MS0 predicts that LaNiO3 (R-3c) (remark: doubtful) has an atomic volume of 11.3 Å^3/atom. In experiments on it, the volume is 11.30 Å³/atom (diffraction).
PBEsol predicts that Ga2AlPAs2 (Cm) has an E_form of -0.38 eV per atom.
PET-OMat-S (machine-learned potential) gives tetragonal PdNi2Al (P4/mmm) (at 5 GPa) an atomic volume of 12.2 Å^3/atom.
PET-OMAD-S (machine-learned potential) gives rhombohedral K4CdN2 (R-3m) an elastic stiffness c44 of 11.33 GPa, a VRH Poisson's ratio of 0.311, a polycrystalline P-wave velocity of 3.607 km/s, a polycrystalline transverse sound velocity of 1.890 km/s and an elastic-constant Debye temperature TD of 216.5 K.
MACE-MPA-0 (machine-learned potential) predicts that Ta2RuAl (Immm) has a lowest optical-branch frequency at the BZ center (negative for an imaginary mode) of 100.1 cm-1.
r²SCAN gives AgCuSb (F-43m) an E_form of 0.04 eV per atom.
LDA gives Al2PSbO8 (Cmmm) (remark: without LO-TO splitting) a highest-frequency Γ mode without LO–TO splitting of 886 cm-1.
r2SCAN-L gives orthorhombic Ga2AlAsSb2 (Imm2) an atomic volume of 26.9 Å^3/atom.
PBEsol predicts that rhombohedral CdZn4S3Se2 (R3m) has a hole effective mass (harmonic mean over directions) of 0.388 m_e, a G_VRH of 27.24 GPa, a Hill-averaged Young's modulus of 72.06 GPa, an elastic stiffness c11 of 104.2 GPa and an elastic stiffness c12 of 50.65 GPa.
HSE06+D3(BJ) predicts that trigonal TiPt2S2Se4 (P3m1) (-0.5% biaxial strain in the (0001) plane) has a D(E) averaged from about 0.2 eV below to about 0.2 eV above EF of 0.147 states/eV per atom, a ΔE vs. the undeformed cell of 0.571 meV atom⁻¹ and a mean in-plane stress σ∥ (positive = tensile) of -0.975 GPa.
HLE17 predicts that K2SCl6 (Fm-3m) has a hole effective mass (harmonic mean over directions) of 2.906 m_e.
HISS predicts that tetragonal RuPt3Cu2Al6 (I4mm) has a D(E) averaged from about 0.4 eV below to about 0.4 eV above EF of 0.213 states/eV per atom.
LDA predicts that 2H-ScCuO2 has an atomic volume of 12.2 Å^3/atom. Experiment gives it a volume of 12.74 Å³/atom (290 K, diffraction).
r²SCAN predicts that hexagonal NaCaP (P-62m) has a hole effective mass (harmonic mean over directions) of 0.533 m_e.
PBEsol gives tetragonal ZnCdGeSe4 (I-4) a hole effective mass (harmonic mean over directions) of 0.301 m_e, a G_VRH of 16.98 GPa, a Hill-averaged Young's modulus of 43.60 GPa, a highest Γ-point phonon frequency of the simulation cell of 274.8 cm-1, an energy of mixing ΔE_mix (reference states: Cd2GeSe4 and Zn2GeSe4, both in space group I-42m) of 1.419 meV atom⁻¹ and a VRH Poisson's ratio of 0.284.
MACE-MPA-0 (machine-learned potential) predicts that Sn2Ta3SbO12 (P1) has a polycrystalline transverse sound velocity of 2.785 km/s and an elastic-constant Debye temperature TD of 386.7 K.